Simulation summary

Crystal; Space group; Method; Formation energy [eV atom⁻¹]; observed
Ca2LaTaO6; P21, #4; r2SCAN meta-GGA; -3.45; -
CsNdCdTe3; Cmcm, #63; r2SCAN+rVV10; -1.32; -
B3 MgTe; -; r2SCAN meta-GGA; -1.06; MgTe (P63mc): formation enthalpy -208 kJ/mol (powder, tabulated experimental enthalpy)
Y3Ni4As4; Immm, #71; r2SCAN meta-GGA; -0.98; -
TiSnO4; Cmmm, #65; r2SCAN meta-GGA; -2.57; -
epsilon-Ti2N; -; r2SCAN meta-GGA; -1.46; formation enthalpy -397.4 kJ/mol (handbook value quoted as experimental)
CePd2Ge2; I4/mmm; r2SCAN meta-GGA; -0.84; -
Sc3VO6; R-3, #148; r2SCAN+U+rVV10; -3.59; -
Ba2Ir3O8; P-1, #2; r2SCAN meta-GGA; -1.57; -
LiCoMnO4; Imma; r2SCAN meta-GGA; -1.92; -
Sc3TaN4; Cmmm, #65; r2SCAN meta-GGA; -2.00; -
Ba4OF6; P63mc, #186; HSE06 hybrid DFT; -3.72; -
TaMnAl; Imma, #74; r2SCAN meta-GGA; -0.31; -
Th3P4-type La3Se4; -; r2SCAN meta-GGA; -2.31; formation enthalpy -1340 kJ/mol (298 K)
LiScSn2; P4/mmm, #123; r2SCAN meta-GGA; -0.51; -
MnCo3Ge2; P-3m1, #164; r2SCAN meta-GGA; -0.16; -
Tb3Se4; I-43d, #220; r2SCAN meta-GGA; -2.07; -
CaAcZn2; Fm-3m, #225; r2SCAN meta-GGA; -0.28; -
AlSiTe; R-3m, #166; r2SCAN meta-GGA; -0.31; -
Mg5Pd; P-62m, #189; r2SCAN meta-GGA; -0.23; -
defect chalcopyrite MnGa2Se4; -; r2SCAN+rVV10; -0.77; -
bcc Ta; -; r2SCAN meta-GGA; 0.00; -
Mg2Ru2O7; I4122; r2SCAN meta-GGA; -1.68; -
Na4CaUO6; Fdd2, #43; r2SCAN meta-GGA; -2.66; -